BiSnSbTe₄ (I4̄m2); PET-OMAD-S+D3(BJ) (machine-learned potential) (remark: without LO-TO splitting); highest Γ-point phonon frequency 127 cm^-1
2H-WSe₂ (P6₃/mmc); GFN1-xTB (tight binding) (remark: without LO-TO splitting); highest Γ-point phonon frequency 311 cm^-1; vs lab value: highest zone-centre phonon = 310 cm⁻¹ (resonant Raman scattering)